Calculated properties

AlB7N8 [P3m1, trigonal] was studied in GFN1-xTB (tight binding), where its volume equals 6.5 Å3/atom.

CSi3 [R3m, rhombohedral] was studied in GFN1-xTB (tight binding), where its volume equals 16.3 Å3/atom.

As measured, AlCuS2 (I-42d) at ambient pressure has a volume of 18.38 Å³/atom (diffraction). Within AM05, CuAu-ordered AlCuS2 (at p = 9 GPa) is found to have a volume of 16.9 Å3/atom.

GaIn2N3 [P-3m1, trigonal] (at p = 20 GPa) was studied in PBEsol, where its volume equals 10.6 Å3/atom.

PtPdSe4 [C2/m] (+0.75% biaxial strain in the (100) plane) was studied in rVV10, where its volume equals 21.5 Å3/atom.

AsKLiRb [F-43m, cubic] was studied in SCAN, where its volume equals 32.3 Å3/atom.

Experimentally, O3SiZn (C2/c) has a volume of 11.05 Å³/atom (diffraction). Within r²SCAN, O3SiZn [Pm-3m, cubic] is found to have a volume of 8.6 Å3/atom.

As measured, AlLu2Si2 (Immm) has a volume of 19.07 Å³/atom (diffraction). Within PBEsol, AlLu2Si2 [Immm, orthorhombic] is found to have a volume of 18.5 Å3/atom.

Al3Fe2Mn [P4/mmm, tetragonal] was studied in r²SCAN (remark: doubtful: it relaxed to a cell whose proportions differ from the given one's by over 8%), where its volume equals 13.1 Å3/atom.

TaRuNiCu [P-1] was studied in HSE12s, where its volume equals 13.1 Å3/atom.

Within PET-OMAD-S (machine-learned potential), Br2Cl4Cs2Hf [C2/m, monoclinic] ((100) biaxial strain, ε = +2%) is found to have a volume of 32.6 Å3/atom.

LuN2Sc [Cmmm, orthorhombic] was studied in PBEsol, where its volume equals 12.1 Å3/atom.

Experiment gives CdSe (P63mc) a volume of 28.05 Å³/atom (diffraction). Within bond-order (force field), zinc-blende CdSe [F-43m] is found to have a volume of 27.6 Å3/atom.

Within PBEsol, As2AuCoPd2 [P-4m2, tetragonal] is found to have a volume of 15.4 Å3/atom.

HfInZr [I4mm, tetragonal] was studied in r2SCAN+SOC, where its volume equals 22.3 Å3/atom.

Ag2AlInS2Se2 [C2, monoclinic] was studied in HSE06, where its volume equals 24.7 Å3/atom.

Within PET-OMat-S (machine-learned potential), ZrCoSi2 [R-3m] is found to have a volume of 14.6 Å3/atom.

Within PBEsol, Al2LaMg6 [P4/mmm, tetragonal] is found to have a volume of 23.1 Å3/atom.

In experiments on YCuSi (P63/mmc), the volume is 18.49 Å³/atom (diffraction). Within r²SCAN, YCuSi [P-6m2] (remark: doubtful: it relaxed to a cell whose proportions differ from the given one's by over 8%) is found to have a volume of 18.8 Å3/atom.

Within HISS, BiTl4 [P-3m1, trigonal] is found to have a volume of 30.2 Å3/atom.

Within HSE12s, Pb5SSe2Te2 [R3m, rhombohedral] is found to have a volume of 30.7 Å3/atom.

Within rVV10, P3S2SbSe4 [Cm, monoclinic] is found to have a volume of 24.1 Å3/atom.

Hf2NbO8Y [I-4, tetragonal] was studied in PBEsol, where its volume equals 11.4 Å3/atom.

Within r²SCAN, BPd [Cmcm, orthorhombic] is found to have a volume of 10.4 Å3/atom.

LuSi [Cmcm, orthorhombic] was studied in PET-MAD-S 1.6 (machine-learned potential), where its volume equals 19.7 Å3/atom.

Within BEEF-vdW, P2ScZr [P4/mmm, tetragonal] is found to have a volume of 18.6 Å3/atom.

Within SevenNet-0+D3(BJ) (machine-learned potential), As2Ga4InP3 [R3m, rhombohedral] (uniaxial strain ε = +0.5% along [11-20]) is found to have a volume of 22.2 Å3/atom.

AlFe2Pt2 [C2/m, monoclinic] was studied in MACE-MPA-0 (machine-learned potential), where its volume equals 14.0 Å3/atom.

Within LDA, CoPtSi4 [P4/mmm] is found to have a volume of 13.8 Å3/atom.

Within PET-OMat-S (machine-learned potential), CoSi2Zr2 [C2/m, monoclinic] is found to have a volume of 16.1 Å3/atom.

Ge3Si [R3m, rhombohedral] ((0001) biaxial strain, ε = +1.5%) was studied in r²SCAN, where its volume equals 22.6 Å3/atom.

Within LDA, BrCClP2Sr2 [Cm, monoclinic] is found to have a volume of 26.1 Å3/atom.